Computed values

With DFT-PBE, we obtain for Mn₂Co₄GaPb [R-3m] a DOS near EF (about ±0.2 eV) of 0.455 states/eV per atom, a spin polarization around the Fermi energy of 67.39 % and a maximum spin magnetic moment on a single atom of 2.928 Bohr magnetons.
Calculations on an isolated sheet of Nb₂Se₃S with DFT-PBE yield a DOS near EF (about ±0.2 eV) of 0.854 states/eV per atom.
With DFT-PBE, we obtain for indium oxide [P6/mmm] a mean atomic volume of 16.9 Å³ per atom. Measurements on In2O3 (R-3c) find a volume of 12.61 Å³/atom (diffraction).
Calculations on HfGe₂SiO₈ [Pmmm] (+1.5% uniaxial strain along [001]) with DFT (LDA) yield an electron effective mass of 0.33 mₑ.
Calculations on hexagonal close-packed aluminum with DFT-PBEsol yield a calculated energy band gap of 0.00 eV. Measurements on Al (Fm-3m) find a band gap of 0 eV (a metal, no gap).
With DFT-PBEsol, we obtain for HZO [Pc] (remark: doubtful) a mh* (harmonic average over directions) of 2.598 mₑ.
With MACE-MPA-0 (machine-learned potential), we obtain for Ni₃Ag₂Cu₃Al₄ [P3m1] an enthalpy of formation of -0.24 eV atom⁻¹.
With DFT-r2SCAN, we obtain for an isolated sheet of In₃Ga₃Se₂STe₃ a calculated smallest direct gap of 0.708 eV.
Calculations on CoV2O5 [Cc] with PBE+U yield a mean atomic volume of 10.6 Å³ per atom.
With PBE+D3(BJ), we obtain for PbMgBr2I2 [Pmm2] (on the lattice of CdMgBr2I2) an average nearest-neighbor distance of 2.759 Å and a mean Pb-site bond distance (CN = 4) of 2.965 Å.
With PBE+D3(BJ), we obtain for nitratine (NaNO3) [R-3c] (-0.75% biaxial strain in the (0001) plane) a total energy per atom referenced to zero strain of 0.292 meV per atom and an avg. in-plane stress (+ = tension) of -0.506 GPa.
Calculations on GaAlNSb [P3m1] with PW91 yield a mean atomic volume of 19.9 Å³ per atom.
Calculations on Hf₃Zr₃C₂N₂ [Pm] (+1.6% biaxial strain in the (010) plane) with DFT (LDA) yield a DOS near EF (about ±0.2 eV) of 0.612 states/eV per atom, a total energy per atom referenced to zero strain of 9.259 meV per atom and an avg. in-plane stress (+ = tension) of 6.474 GPa.
With DFT-PBE, we obtain for LaFe₅Ga [Pnma] a mean atomic volume of 15.0 Å³ per atom.
Calculations on NaLaSn₂O₆ [I-42m] with HSE06@PBE yield a calculated energy band gap of 3.24 eV.
With DFT-PBE, we obtain for TaNbP₂ [Cm] (+1.6% biaxial strain in the (010) plane) a calculated energy band gap of 0.00 eV.